W2Mo2GeSi7 [P4mm], +1.2% biaxial strain in the (001) plane; PBE; calculated band gap: 0.0 eV
Mg₃CdHg₄O₈ [Pm]; HSE06@PBE; calculated band gap: 0.7 eV
BaMg₂Pb₂ [P4/nmm], +0.75% biaxial strain in the (001) plane; PBE; calculated band gap: 0.0 eV
TaNb4CN4 [Amm2], at 8 GPa; PBE; calculated band gap: 0.0 eV
trigonal selenium; HSE06; calculated band gap: 1.1 eV; vs observed: band gap 1.79 eV
indium sulfide (In₂S₃), 2D sheet; LDA; calculated band gap: 0.9 eV
sodium disilicate (Na₂Si₂O₅) [P4/mmm], -1% biaxial strain in the (100) plane; HSEsol; calculated band gap: 2.8 eV
titanium orthosilicate (TiSiO₄) [Fmmm]; PBE+U; calculated band gap: 3.6 eV
molybdenum disulfide (MoS₂), 2D sheet, +1.5% biaxial strain in its plane; HSE06; calculated band gap: 2.0 eV
Sr₂BiNbO₆ [Pmm2]; HSE06; calculated band gap: 2.3 eV
Cu₃Co₅ [Pmm2]; PBE; calculated band gap: 0.0 eV
ordered Co₂Ge₀.₂₅Si₀.₇₅ [Pm]; PW91; calculated band gap: 0.0 eV
Mo2S3Se [P3m1]; PBE0; calculated band gap: 1.9 eV; vs observed: Mo2S3Se (alloy, P63/mmc): optical gap 1.79 eV (1 layer, photoluminescence)
CuPt-ordered Ga2PAs [R3m], on the lattice of Al2PAs; r²SCAN0; calculated band gap: 2.7 eV; vs observed: unstrained Ga2PAs (alloy, F-43m): band gap 2.0 eV (300 K)
ordered Zr₀.₂₅Ti₀.₇₅O₂ [Cm]; vdW-DF-C09; calculated band gap: 2.3 eV
Li₂RhIn [F-43m], on the lattice of Li2AgIn; PBEsol; calculated band gap: 0.0 eV
ordered In₀.₂Ga₀.₈P [Imm2]; PBE0@PBE; calculated band gap: 2.6 eV
Hf₄Zr₃N₇ [R-3m], +1.5% shear strain between [0001] and [1-100]; PBEsol; calculated band gap: 0.0 eV
beta-tridymite silica [P6₃/mmc], +0.75% shear strain between [0001] and [1-100]; HSE06@PBE; calculated band gap: 7.1 eV; vs observed: unstrained SiO2 (α-quartz, P3121): band gap 8.9 eV
MnCo [Pm-3m], -3% biaxial strain in the (111) plane; LDA; calculated band gap: 0.0 eV
silicon (Si) [I-43m], +1.2% uniaxial strain along [001]; HSE06@PBE; calculated band gap: 1.8 eV; vs observed: unstrained Si (cubic, Fd-3m): band gap 1.12 eV (298 K)
zinc silicon nitride (ZnSiN₂) [R3m]; PW91; calculated band gap: 0.8 eV
ZnIn₂SiO₆ [I4/m]; r²SCAN+D3(BJ); calculated band gap: 1.2 eV
HfZrTiSiO8 [I-4m2], +1.6% biaxial strain in the (001) plane; GLLB-SC; calculated band gap: 6.2 eV
cubic perovskite potassium tin iodide, on the lattice of RbSnI3; B3LYP; calculated band gap: 1.5 eV
YNbPtZn [Pm], -0.5% biaxial strain in the (001) plane; PBE; calculated band gap: 0.0 eV
ordered PbSe₀.₆Te₀.₄ [C2/m], -1.6% biaxial strain in the (0001) plane; r²SCAN0; calculated band gap: 1.4 eV
WMo2VSe8 [P-6m2]; rVV10; calculated band gap: 0.0 eV
marcasite iron disulfide; GW (G0W0 from PBE); calculated band gap: 0.8 eV
Al₃N₂As [P3m1]; HSEsol; calculated band gap: 0.0 eV
Au₂In₆Sn [P-3m1], P-3m1 order with 17% unlike pairs; PBEsol; calculated band gap: 0.0 eV
ZnGeTi₂O₆ [R3], -1% biaxial strain in the (0001) plane; HSE03; calculated band gap: 2.0 eV